First-principles data

Within DFT (r2SCAN), monoclinic ordered Ge₀.₂₅Si₀.₇₅ (space group C2/m) is found to have a unit-cell parameter a of 12.88 angstrom, a length of lattice vector b of 3.886 angstrom, a cell parameter along the c axis of 6.721 angstrom, a theoretical density of 3.147 g cm⁻³, a mean NN distance of 2.361 angstrom and a conventional-cell β of 100.0 degrees.
Within GFN1-xTB (tight binding), monoclinic Ga5 In1 P6 (space group Cm) is found to have a softest optical mode frequency at q = 0 (negative if unstable) of 56.60 cm⁻¹.
orthorhombic manganese dioxide (MnO₂) (space group Pnnm) was studied in DFT (LDA), where its magnetization M equals 0.00 μB/atom.
full-Heusler MnNi₂In (constrained to the MnCu₂In lattice) was studied in DFT (LDA), where its calculated bandgap equals 0.00 eV.
RbAsF6 (space group R-3) was studied in DFT-PBE, where its elastic stiffness constant C33 equals 24.78 GPa, its elastic stiffness constant C44 equals 4.40 GPa, its νH equals 0.252, its longitudinal sound speed in the polycrystalline material equals 2.245 km s⁻¹, its aggregate shear-wave velocity VS equals 1.292 km s⁻¹ and its elastic Debye temperature θD equals 166.5 K.
cubic Ag3 Sb1 (space group Pm3̄m) was studied in r2SCAN+rVV10 (remark: doubtful: it includes the strain energy of another functional's geometry), where its E_form equals 0.05 eV atom⁻¹. Experiment gives Ag3 Sb1 (Pmm2) a formation enthalpy of 0.841 kJ/mol (298.15 K, solid-state galvanic cell).
monoclinic Co3 O6 Pd2 Pt1 (space group C2/m) was studied in DFT-PBE, where its unit-cell parameter a equals 12.02 angstrom, its length of lattice vector b equals 2.858 angstrom, its cell parameter along the c axis equals 8.891 angstrom, its theoretical density equals 8.945 g cm⁻³, its mean NN distance equals 1.936 angstrom and its conventional-cell β equals 124.1 degrees.
Within PET-MAD-S 1.6 (machine-learned potential), rhombohedral ordered PbS₀.₅Se₀.₅ (space group R3̄m) ([11̄00] axis strained uniaxially by -0.5%) (remark: without LO-TO splitting) is found to have an ω_max(Γ) of 188 cm⁻¹.
Within r2SCAN+rVV10, rhombohedral Co2 Ni2 Si7 W1 (space group R3m) is found to have a DOS within ~0.4 eV of EF of 0.299 states/eV per atom.
MgCo6Si4Ge2 (space group P3m1) (+2% biaxial strain in the (0001) plane) was studied in DFT-PBEsol, where its ε⊥ (normal to the (0001) plane) equals -0.744 %.
Within DFT (r2SCAN), tetragonal ordered Ba₀.₅Sr₀.₅NbO₃ (space group P4/mmm) (under 10 GPa) is found to have a volume of 12.8 Å^3/atom.
Within DFT (r2SCAN), tetragonal Ga3 La1 Te4 (space group I422) is found to have a DOS within ~0.2 eV of EF of 0.361 states/eV per atom.
Within hybrid DFT (HSE06), orthorhombic calcium chloride (space group Pnnm) (+2% biaxial strain parallel to (100), zero out-of-plane strain) is found to have a calculated bandgap of 6.90 eV. Measurements on unstrained CaCl2 (Pnnm) find a band gap of 10.5 eV (single crystal, XPS and quantum yield).
A sheet of NbWS2Se2 (-0.75% biaxial strain in its plane) was studied in DFT-PBEsol, where its mean NN distance equals 2.447 angstrom, its thickness between the outermost atoms equals 3.267 angstrom, its min. W–1NN distance equals 2.393 angstrom and its longest center-to-vertex distance in the W coordination polyhedron equals 2.535 angstrom.
cubic perovskite CsCdF3 (space group Pm-3m) (-1.6% biaxial strain in the (001) plane) was studied in DFT (LDA), where its volume equals 16.6 Å^3/atom.
Within PET-OMAD-S (machine-learned potential), orthorhombic Al2 Ba3 Si2 (space group Immm) ((001) in-plane biaxial strain of -1%) is found to have a strain energy per atom of 1.493 meV/atom and a mean biaxial stress (tension positive) of -0.737 GPa.